First-principles data

In experiments on GaAl2N3 (alloy, P63mc), the refractive index is 2.211 (film, along c, prism coupling at 632.8 nm). GaAl2N3 (space group P4/nmm, tetragonal) was studied in HSE06+BSE, where its refractive index at 589 nm with excitons equals 2.349.
In experiments on PbO (P4/nmm), the smallest direct gap is 2.84 eV (300 K, optical absorption). PbO (space group Pmn21) was studied in mTASK, where its calculated smallest direct gap equals 3.166 eV.
Experiment gives CaTiO3 (orthorhombic perovskite, Pnma) a smallest direct gap of 3.5 eV (Gamma-Gamma, approximate). CaTiO3 (space group R-3) was studied in PBEsol, where its calculated smallest direct gap equals 3.731 eV.
Within PBEsol, IrBiSe (space group P213) is found to have a calculated band gap of 0.56 eV.